Calculated properties

* Mn4Ni15Pd [P4/mmm]: r2SCAN volume 11.3 Å³ per atom
* AgAl2 [Fm-3m]: r2SCAN volume 18.4 Å³ per atom
* Sr2Au3Sn5 [Cmc2_1]: r²SCAN+rVV10 volume 24.9 Å³ per atom
* SrBi2Te4 [R-3m]: r²SCANh volume 36.8 Å³ per atom
* Y4Te5S [C2/m]: r²SCAN+rVV10 volume 32.4 Å³ per atom
* Zr3N [Immm], spin-paired calculation: r2SCAN volume 18.4 Å³ per atom
* Ba2GaGeN [P2_1/m]: r2SCAN volume 27.0 Å³ per atom [measured: volume 26.90 Å³/atom (diffraction)]
* LiGeBO4 [I-4]: HSE06 volume 10.0 Å³ per atom [measured: volume 9.99 Å³/atom (diffraction)]
* AgHg2 [I4/mcm]: r²SCAN+rVV10 volume 21.7 Å³ per atom
* TaFePd6 [P4/mmm]: r2SCAN volume 14.8 Å³ per atom
* NbSb2 [C2/m]: HSE06 volume 22.4 Å³ per atom [measured: volume 22.35 Å³/atom (diffraction)]
* Ba23Sr8VO32 [P4/mmm]: r²SCAN0 volume 19.7 Å³ per atom
* Ce2SnO2 [I4/mmm]: r2SCAN volume 21.5 Å³ per atom
* VMo2 [C2/m]: r2SCAN volume 14.8 Å³ per atom
* V2Ru [I4/mmm]: r²SCAN+rVV10 volume 13.1 Å³ per atom
* Pd5HgP [P4/mmm]: r2SCAN volume 15.7 Å³ per atom